ordered Mg0.25Zn0.75O (space group Pm-3m), neutral Zn on the Mg site, simulation box of 32 atoms / revTPSS / theoretical width of the largest electronic gap close to EF 0.919 eV / theoretical energy gap between occupied and unoccupied states 0.919 eV [observed: Mg0.25Zn0.75O (alloy, P63mc): band gap = 3.83 eV (film, optical absorption)]
RuFeS4 (space group P2/m), under +1.5% of biaxial strain in the (010) plane (on the ordered crystal's own axes) / DFT (PBE) / theoretical width of the largest electronic gap close to EF 0.722 eV / theoretical energy gap between occupied and unoccupied states 0.722 eV